rhombohedral HgZnSeTe (R3m), uniaxial [11-20] strain of +2%
functional: DFT (PBE)
remark: without LO-TO splitting
highest-frequency Γ mode without LO–TO splitting: 193 cm-1

cubic HAlO2 (Pa-3)
functional: PET-OMat-S+D3(BJ) (machine-learned potential)
polycrystalline P-wave velocity: 10.58 km/s
transverse elastic wave velocity in the polycrystal: 6.313 km/s
θD^el: 1097 K
experiment: HAlO2 (Pmn21): longitudinal speed of sound = 10.04 km/s (single crystal, 295 K, Brillouin scattering), transverse speed of sound = 6.41 km/s (single crystal, 295 K, Brillouin scattering)

orthorhombic TiSnS4 (Imma)
functional: DFT-LDA
mean atomic volume: 20.4 A^3/atom

CdMgZn2Se4 (P-42m), +0.8% biaxial strain in the (110) plane
functional: DFT (PBE)
theoretical band gap: 1.15 eV